Task: estimate the DD-RSH-CAM result for malayaite (CaSnSiO<sub>5</sub>).
Answer: calculated band gap energy E<sub>g</sub> from DD-RSH-CAM 7.29 eV

Q: What does DD-RSH-CAM give for MgCd<sub>2</sub>S<sub>3</sub> [Cmc2<sub>1</sub>, #36]?
A: The calculated band gap energy E<sub>g</sub> from DD-RSH-CAM is 3.68 eV.

Q: What does DD-RSH-CAM give for Sr<sub>2</sub>SiS<sub>4</sub> [P2<sub>1</sub>/m, #11]?
A: The calculated band gap energy E<sub>g</sub> from DD-RSH-CAM is 4.79 eV.
Measurements on it find an optical gap of 4.35 eV (roughly, the onset of absorption, at an unstated temperature, by diffuse reflectance, on a powder).

Task: estimate the DD-RSH-CAM result for CuHg<sub>2</sub>GaS<sub>4</sub> [I-4, #82].
Answer: calculated band gap energy E<sub>g</sub> from DD-RSH-CAM 1.32 eV

Q: What does DD-RSH-CAM give for tetragonal SrWO<sub>4</sub>?
A: The calculated band gap energy E<sub>g</sub> from DD-RSH-CAM is 7.87 eV.

Task: estimate the DD-RSH-CAM result for CaC2-type BaO<sub>2</sub> (against: CdTe).
Answer: calculated band gap energy E<sub>g</sub> from DD-RSH-CAM 5.65 eV

Q: What does DD-RSH-CAM give for BiSiTe<sub>3</sub> [P-31m, #162]?
A: The calculated band gap energy E<sub>g</sub> from DD-RSH-CAM is 0.95 eV.
Measurements on BiSiTe3 (R-3) find a band gap of 0.25 eV (infrared absorption edge).

Q: What does DD-RSH-CAM give for SiTe [Cmc2<sub>1</sub>, #36]?
A: The calculated band gap energy E<sub>g</sub> from DD-RSH-CAM is 0.97 eV.
When SiTe (amorphous) is measured, the optical gap is 1.24 eV (mobility edge to mobility edge transition, pump-probe reflectivity).

Task: estimate the DD-RSH-CAM result for beta-NaFeO2-type ZnGeN<sub>2</sub>.
Answer: calculated band gap energy E<sub>g</sub> from DD-RSH-CAM 3.71 eV
As measured, it has a band gap of 3.3 eV (orthorhombic, direct).

Q: What does DD-RSH-CAM give for Cs2Ag2ZrTe4 [C222]?
A: The calculated band gap energy E<sub>g</sub> from DD-RSH-CAM is 2.23 eV.

Task: estimate the DD-RSH-CAM result for Mg(SCN)2 [C2/c].
Answer: calculated band gap energy E<sub>g</sub> from DD-RSH-CAM 5.89 eV

Task: estimate the DD-RSH-CAM result for chalcopyrite CuInSe2 [I-42d].
Answer: calculated band gap energy E<sub>g</sub> from DD-RSH-CAM 1.33 eV
As measured, it has a band gap of 1.04 eV (chalcopyrite, single crystal, 300 K, spectroscopic ellipsometry).

Q: What does DD-RSH-CAM give for Ca<sub>2</sub>PO<sub>3</sub>N [Pnma, #62]?
A: The calculated band gap energy E<sub>g</sub> from DD-RSH-CAM is 6.80 eV.

Q: What does DD-RSH-CAM give for CaAg<sub>2</sub>Se<sub>2</sub> [P-3m1, #164]?
A: The calculated band gap energy E<sub>g</sub> from DD-RSH-CAM is 1.86 eV.

Q: What does DD-RSH-CAM give for eitelite Na<sub>2</sub>Mg(CO<sub>3</sub>)<sub>2</sub>?
A: The calculated band gap energy E<sub>g</sub> from DD-RSH-CAM is 10.04 eV.

Task: estimate the DD-RSH-CAM result for GaAl<sub>2</sub>N<sub>3</sub> [Cm, #8].
Answer: calculated band gap energy E<sub>g</sub> from DD-RSH-CAM 5.46 eV
Experimentally, GaAl2N3 (alloy, P63mc) has a band gap of 4.87 eV (film, optical transmittance and reflectance).

Task: estimate the DD-RSH-CAM result for BaZn<sub>2</sub>O<sub>3</sub> [Immm, #71].
Answer: calculated band gap energy E<sub>g</sub> from DD-RSH-CAM 4.35 eV

Task: estimate the DD-RSH-CAM result for CaZnSe2 [Pmn21].
Answer: calculated band gap energy E<sub>g</sub> from DD-RSH-CAM 3.03 eV

Q: What does DD-RSH-CAM give for Na<sub>2</sub>SnTeO<sub>6</sub> [P2<sub>1</sub>/c, #14]?
A: The calculated band gap energy E<sub>g</sub> from DD-RSH-CAM is 4.52 eV.

Q: What does DD-RSH-CAM give for SrLa<sub>2</sub>WO<sub>7</sub> [P2<sub>1</sub>/c, #14]?
A: The calculated band gap energy E<sub>g</sub> from DD-RSH-CAM is 5.56 eV.

Task: estimate the DD-RSH-CAM result for K<sub>2</sub>HgO<sub>2</sub> [I4/mmm, #139].
Answer: calculated band gap energy E<sub>g</sub> from DD-RSH-CAM 5.32 eV

Q: What does DD-RSH-CAM give for InSiSe<sub>3</sub> [P-31m, #162]?
A: The calculated band gap energy E<sub>g</sub> from DD-RSH-CAM is 1.74 eV.

Task: estimate the DD-RSH-CAM result for SbSe<sub>2</sub> [C2/m, #12].
Answer: calculated band gap energy E<sub>g</sub> from DD-RSH-CAM 0.86 eV

Q: What does DD-RSH-CAM give for Pr<sub>3</sub>Si<sub>6</sub>N<sub>11</sub> [P4bm, #100] (remark: 4f levels left out)?
A: The calculated band gap energy E<sub>g</sub> from DD-RSH-CAM is 4.65 eV.